hexagonal Co3Ni3GeP2 in P-62m was studied in DFT (LDA), where its volume equals 10.7 Å³ per atom.
Within DFT (r2SCAN), rhombohedral Sr2CuO2Cl in R-3m is found to have a volume of 21.3 Å³ per atom. As measured, Sr2CuO2Cl (P3121) has a volume of 21.34 Å³/atom (diffraction).
Within DFT (r2SCAN), rhombohedral LaGdAl2O6 (lanthanum gadolinium aluminum oxide) in R32 is found to have a volume of 10.6 Å³ per atom.
tetragonal Pd5PbSb (palladium lead antimonide) in I4/mmm was studied in DFT (LDA), where its volume equals 16.4 Å³ per atom.
trigonal Zr5Tl4C4 (zirconium thallium carbide) in P-3m1 was studied in DFT (r2SCAN), where its volume equals 18.5 Å³ per atom.
Within r²SCAN+rVV10, rhombohedral Sr3Pt2Sb2IF in R3m is found to have a volume of 28.3 Å³ per atom.
Within DFT (r2SCAN), monoclinic ScV5C5 (scandium vanadium carbide) in P2/m is found to have a volume of 10.3 Å³ per atom.
Within r²SCAN+U, orthorhombic Mg3MnO4 (magnesium manganese oxide) in Cmmm is found to have a volume of 9.8 Å³ per atom.
rhombohedral PtTe2 (platinum telluride) in R-3m was studied in r²SCAN+rVV10, where its volume equals 27.1 Å³ per atom. Measurements on PtTe2 (P-3m1) find a volume of 24.43 Å³/atom (diffraction).
ZrMo2O8 in C2/c was studied in hybrid DFT (HSE06), where its volume equals 13.1 Å³ per atom. Experimentally, it has a volume of 13.00 Å³/atom (diffraction).
Within DFT (r2SCAN), cubic Ba2HfTaO6 (barium hafnium tantalum oxide) in Fm-3m is found to have a volume of 14.1 Å³ per atom.
Within r²SCAN+rVV10, cubic Mg27Te23S4 in F-43m is found to have a volume of 31.6 Å³ per atom.
Fe2SnSe5 in P21/c was studied in r²SCAN+rVV10, where its volume equals 19.1 Å³ per atom.
Within r²SCAN+U, orthorhombic Zn3CoO4 (zinc cobalt oxide) in Pmn21 is found to have a volume of 11.9 Å³ per atom.
Within DFT (r2SCAN), tetragonal Ta-Cu compound TaCu4 in I4/m is found to have a volume of 12.8 Å³ per atom.
cubic NaDyCu6O8 (sodium dysprosium copper oxide) in Pm-3 was studied in r²SCAN+U, where its volume equals 10.6 Å³ per atom.